Simulation summary

## Zr-Rh-Au compound ZrRh$_2$Au (space group P4/mmm)
DFT-PBEsol results
compression modulus: 220 GPa

## La-Zn-Ga compound La$_3$Zn$_4$Ga$_4$ (space group Immm)
DFT-r2SCAN results
compression modulus: 72 GPa

## ordered CuBSe$_{0.5}$S$_{1.5}$ (space group C2)
r2SCAN+rVV10 results
compression modulus: 120 GPa

## Sr-Ag compound Sr$_2$Ag$_3$ (space group Cmcm)
DFT-r2SCAN results
compression modulus: 35 GPa

## Sc-Mg-Zn compound ScMg$_2$Zn (space group F$\bar{4}$3m)
DFT-r2SCAN results
compression modulus: 57 GPa

## Mn-Co-Al compound Mn$_5$Co$_6$Al (space group Cmmm)
DFT-r2SCAN results
compression modulus: 204 GPa

## ZnCu$_2$SiSe$_2$S$_2$ (space group C2)
DFT-r2SCAN results
compression modulus: 79 GPa

## marcasite-type ruthenium diarsenide
DFT-r2SCAN results
compression modulus: 163 GPa

## Pb$_3$Mn$_5$V$_2$O$_{16}$ (lead manganese vanadium oxide) (space group P$\bar{3}$m1)
r2SCAN+U results
compression modulus: 125 GPa

## Sc$_8$C$_3$N (space group R$\bar{3}$m)
DFT-r2SCAN results
compression modulus: 95 GPa

## AgZnInTe$_3$ (silver zinc indium telluride) (space group Cm)
r2SCAN+rVV10 results
compression modulus: 47 GPa

## Mn$_2$TiO$_6$ (manganese titanium oxide) (space group P$\bar{3}$1m)
DFT-r2SCAN results
compression modulus: 247 GPa

## elpasolite AlNaRb$_2$F$_6$
DFT-r2SCAN results
compression modulus: 50 GPa

## CuCd$_2$InSe$_4$ (copper cadmium indium selenide) (space group I$\bar{4}$2m)
r2SCAN+rVV10 results
compression modulus: 59 GPa

## chromium gallium carbide (Cr$_2$GaC) (space group P6$_3$/mmc)
DFT-r2SCAN results
compression modulus: 143 GPa
expt.: bulk modulus 188 GPa (powder, synchrotron XRD in a diamond anvil cell to 50 GPa)

## Ti3OsB4 (space group Amm2)
DFT-r2SCAN results
compression modulus: 255 GPa